DFT results

Crystal & Symmetry & Case & Method & Result & measured \\
\hline
trigonal Fe6SiN2 & P-31m & at 15 GPa & optB86b-vdW & calculated band gap 0.00 eV & - \\
Pb5Si4C3 & Pm & - & PET-OMat-S (machine-learned potential) & volume 24.1 Å^3/atom & - \\
cubic Sn3P4 & P-43m & - & DFT (r2SCAN) & mh* (harmonic average over directions) 0.408 m_e; median photon energy of the optical transitions 3.832 eV & - \\
NaAgF3 & Pm-3m & - & DFT (PBEsol) & volume 15.6 Å^3/atom & - \\
orthorhombic NiCo3B2 & Fmm2 & - & DFT (r2SCAN) & ΔEf -0.20 eV/atom & - \\
hexagonal Sn2GePb & P-6m2 & - & hybrid DFT (HSE06) & average DOS within approximately ±0.2 eV of the Fermi level 0.078 states/eV per atom & - \\
Ca3GeO & Imma & +2% uniaxial strain along [100], other dimensions held & hybrid DFT (HSE06) & calculated smallest valence-to-conduction band gap at the same k-point 0.568 eV; E_strained − E_unstrained 3.377 meV atom⁻¹; stress along the uniaxial loading direction (positive for tension) 2.519 GPa & unstrained Ca3GeO (Imma): band gap = 0.8 eV (powder, diffuse reflectance) \\
orthorhombic TaOsP & Pnma & - & PET-MAD-S 1.6 (machine-learned potential) & volume 14.3 Å^3/atom & - \\
hexagonal HfTiAsB & P63mc & - & HSEsol & calculated band gap 0.00 eV & - \\
orthorhombic FeCo & Pnma & on the lattice of TiCo & DFT (r2SCAN) & average DOS within approximately ±0.2 eV of the Fermi level 0.678 states/eV per atom; spin polarisation near the Fermi level -60.25 %; largest local magnetic moment (spin contribution) 3.112 μB & unstrained FeCo (Pm-3m): ordered moment = 2.9 μB (for Fe) \\
trigonal LaCeCu2Si2 & P-3m1 & - & DFT (PBEsol) & density 6.455 g/cm^3; avg. NN distance rNN 2.629 Å; length of lattice vector a 4.135 Å; c-axis lattice parameter 8.030 Å; average Ce-site bond length (12 nearest neighbors) 3.049 Å & - \\
cubic Zn3CuS4 & P-43m & - & PBEsol+DMFT & maximum dynamically screened moment of a d shell in the paramagnetic state 0.054 μB; largest instantaneous d-electron local moment 0.461 μB; quasiparticle mass enhancement 1.029 & - \\